Calculated properties

According to GFN1-xTB (tight binding), Ag₃NaCl₄ (space group P4̄3m) has a c44 of 4.37 GPa.

At the GW (G0W0 from PBE) level, TiO₂ (titanium dioxide) (space group P4₂/nmc) shows a calculated Eg^dir of 3.865 eV. Experimentally, TiO2 (anatase, I41/amd) has a smallest direct gap of 3.98 eV (experiment quoted from earlier work).

At the PET-MAD-S 1.6 (machine-learned potential) level, Na₆SbBi (space group P6̄m2) shows an incompressibility of 20 GPa.

According to PBE, PdNi3Ge4 (space group Pm) (at 4.5 GPa) has a DOS near EF (about ±0.2 eV) of 0.326 states/eV per atom.

At the PBEsol level, NiCoB2 (space group P21/m) shows a mean distance d_avg of the 7 nearest atoms from the Ni site of 2.130 Å.

At the HSE06@PBE level, a freestanding sheet of AgP₂BiSe₆ shows a calculated energy gap of 2.36 eV.

According to LDA, Ge₂Si (space group I4̄m2) has a calculated Eg^dir of 0.414 eV.

According to r2SCAN, B1 lithium chloride (biaxially strained by -1% in the (110) plane) has an E_strained − E_unstrained of 0.899 meV per atom and an average in-plane normal stress (+ tensile, − compressive) of -0.804 GPa.

According to LDA, HfMn2 (space group P63/mmc) has a unit cell dimension a of 4.780 Å, a c of 7.953 Å, a crystallographic density Dx of 12.17 g/cm³, a mean nearest-neighbor separation of 2.506 Å, a shortest center-to-vertex distance in the Hf coordination polyhedron of 2.805 Å and a longest Hf bond length in the first coordination shell of 2.972 Å. Measurements on HfMn2 (P63/mmc) find a = 5.007, c = 8.237 Å (MgZn2 type (C14)).

At the PBEsol level, famatinite Cu₃SbS₄ (space group I4̄2m) (biaxially strained by +3% in the (100) plane) shows a V/N of 19.4 Å³ per atom. As measured, unstrained Cu3SbS4 (I-42m) has a volume of 19.55 Å³/atom (diffraction).

At the PBE0@PBE level, ZnMgSi₂N₄ (space group P2₁) (under uniaxial strain of +0.8% in the [100] direction) shows a calculated energy gap of 5.84 eV.

At the MACE-MPA-0+D3(BJ) (machine-learned potential) level, double perovskite FeCrLa₂O₆ (space group R3̄) (under uniaxial strain of +3% in the [11̄00] direction) shows an E_strained − E_unstrained of 6.304 meV per atom and a uniaxial stress σ (positive in tension) of 6.005 GPa.

At the r2SCAN level, SiC (silicon carbide) (space group P3m1) shows a V/N of 10.6 Å³ per atom. Measurements on SiC (51-layer polytype, R3m) find a volume of 10.34 Å³/atom (diffraction).

At the LDA (VWN) level, Sn₂KAsBr₂ (space group P6̄m2) shows a calculated energy gap of 0.00 eV.

At the PBEsol level, ScZnInO4 (space group R3m) (+2% biaxial strain in the (0001) plane) shows a V/N of 12.9 Å³ per atom.

According to MACE-MPA-0 (machine-learned potential), NiFeO₂ (space group C2/m) (remark: doubtful) has a Voigt–Reuss–Hill shear modulus of 56.31 GPa, a Hill Young's modulus EH of 153.8 GPa, a Hill-averaged Poisson ratio of 0.366, a polycrystalline longitudinal elastic wave velocity vl of 6.681 km/s, a polycrystalline shear wave velocity of 3.072 km/s and a Debye temperature derived from elastic moduli of 475.2 K.